| crystal | symmetry | system | theory | remark | result | experimental value |
|---|---|---|---|---|---|---|
| ZnPtBa | P63/mmc | - | PBEsol+SOC | doubtful | average DOS within approximately ±0.2 eV of the Fermi level 0.498 states/eV per atom | - |
| Rb3O4F | I4/mmm | - | HSEsol | - | lowest Γ-point phonon frequency excluding acoustic modes (imaginary reported as negative) -79.66 cm-1 | - |
| ZnCuSr2 | R3m | - | GGA-PBEsol | - | E_f -0.13 eV atom⁻¹ | - |
| PdIr2Y3 | P4/mmm | - | r²SCAN | - | ρph(300 K) along c 8.550 μΩ·cm; conduction-electron mean free path at room temperature 13.12 nm | - |
| MgCd2ZnSe4 | P-42m | - | GGA-PBEsol | - | elastic modulus C13 46.60 GPa; elastic modulus C33 65.94 GPa; elastic modulus C44 25.38 GPa; Poisson's ratio (Hill) 0.352; aggregate compressional wave velocity VP 3.919 km s⁻¹; polycrystalline transverse sound velocity 1.874 km s⁻¹ | - |
| HfSi3C4 | P-4m2 | - | r²SCAN | - | volume 11.6 Å³ per atom | - |
| ZnMg3Se4 | R-3m | at 7.5 GPa | GGA-PBEsol | - | lowest Γ-point phonon frequency excluding acoustic modes (imaginary reported as negative) 76.31 cm-1; average κL at room temperature 4.258 W m-1 K-1; lattice thermal conductivity perpendicular to the c axis at room temperature 4.130 W m-1 K-1; lattice thermal conductivity in the c direction at room temperature 4.515 W m-1 K-1; average κL at room temperature (isotopically pure) 4.352 W m-1 K-1 | - |
| ScBaGeF | P4/nmm | - | r²SCAN | without LO-TO splitting | ω_max(Γ) 253 cm-1 | - |
| lanthanum yttrium oxide (LaYO3) | R-3 | - | HSE | - | theoretical band gap 5.48 eV | - |
| silicon (Si) | Ia-3 | +1.5% uniaxial strain along [001] | GFN1-xTB (tight binding) | - | volume 20.3 Å³ per atom | unstrained Si (Ia-3): volume 18.26 Å³/atom (diffraction) |
| Hf2SiB6 | P6/mmm | - | r²SCAN | - | average DOS within approximately ±0.2 eV of the Fermi level 0.184 states/eV per atom | - |
| CoSr2I6 | C2/m | - | HSE | - | maximum local spin moment 2.675 Bohr magnetons | - |
| BTe | Fmm2 | - | rMS-RPBEl | - | theoretical minimum direct band gap 2.663 eV | - |
| Ir2CoNi | C2/m | - | SevenNet-l3i5 (machine-learned potential) | - | lowest Γ-point phonon frequency excluding acoustic modes (imaginary reported as negative) 84.18 cm-1 | - |
| HZO (HfZrO4) | P-4m2 | at 10 GPa | vdW-DF3-opt2 | - | volume 10.7 Å³ per atom | - |
| YScV2O8 | I-4 | +0.75% biaxial strain in the (001) plane | DD-r²SCANH | - | theoretical minimum direct band gap 4.682 eV | - |